## Ca2ZrSnO6 [I4/m]
rigid-ion Morse (force field) results
remark: without LO-TO splitting
highest phonon wavenumber at q = 0 (without LO–TO splitting): 929 cm^-1

## monoclinic Ga3Al3N5P [Cm]
MACE-MPA-0 (machine-learned potential) results
remark: without LO-TO splitting
highest phonon wavenumber at q = 0 (without LO–TO splitting): 708 cm^-1

## GaAlPSb [P3m1]
DFT-PBE results
remark: without LO-TO splitting
highest phonon wavenumber at q = 0 (without LO–TO splitting): 364 cm^-1

## orthorhombic boron nitride [Fmm2], -1% uniaxial strain along [010]
vdW-DF-cx results
remark: without LO-TO splitting
highest phonon wavenumber at q = 0 (without LO–TO splitting): 1388 cm^-1
observed: unstrained BN (hexagonal, AA' stacking, P63/mmc): highest zone-centre phonon = 1367 cm⁻¹ (infrared spectroscopy)

## tetragonal KNi2Se2 [I4/mmm], +1% biaxial strain in the (001) plane
DFT-PBEsol results
remark: without LO-TO splitting
highest phonon wavenumber at q = 0 (without LO–TO splitting): 230 cm^-1

## cubic TiNbRu2 [Fm-3m]
DFT-r2SCAN results
remark: without LO-TO splitting
highest phonon wavenumber at q = 0 (without LO–TO splitting): 217 cm^-1

## orthorhombic Cd2SbNbAs4 [Pmm2]
DFT-PBEsol results
remark: without LO-TO splitting
highest phonon wavenumber at q = 0 (without LO–TO splitting): 291 cm^-1

## rock-salt yttrium monoselenide [Fm-3m], -3% biaxial strain in the (001) plane, other dimensions held
DFT-PBEsol results
remark: without LO-TO splitting
highest phonon wavenumber at q = 0 (without LO–TO splitting): 254 cm^-1